{"compound": "magnesium antimonide (Mg3Sb2)", "space_group": "P-3m1", "system": "-2.25% isotropic strain within the (0001) plane", "method": "PBEsol", "remark": "without LO-TO splitting", "highest-frequency Γ mode without LO–TO splitting [cm-1]": 257}
{"compound": "rhombohedral bismuth", "space_group": "R-3m", "method": "SCAN", "atomic volume [Å³ per atom]": 35, "experiment": "volume 34.99 Å³/atom (4 K, diffraction)"}
{"compound": "MoSeTe", "space_group": "P-6m2", "method": "optB88-vdW", "bulk elastic modulus [GPa]": 52}
{"compound": "GeF2", "space_group": "P212121", "system": "-4.5% biaxial strain in the (100) plane", "method": "GLLB-SC", "harmonic mean of the directional hole effective masses [m_e]": 1.698}
{"compound": "TaTi3Si4", "space_group": "Pmmm", "system": "P = 3 GPa", "method": "LAK", "N(E) within ~0.2 eV of E_F [states/eV per atom]": 0.514}
{"compound": "HZO (HfZrO4)", "space_group": "Cmmm", "system": "+0.5% isotropic strain within the (001) plane", "method": "PBE", "atomic volume [Å³ per atom]": 13}
{"compound": "fluorite-type lanthanum dihydride", "method": "r2SCAN", "atomic volume [Å³ per atom]": 15, "experiment": "volume 15.17 Å³/atom (diffraction)"}
{"compound": "LaFe6Co6B6", "space_group": "R-3m", "method": "PBE", "net magnetization [μB/atom]": 0.6}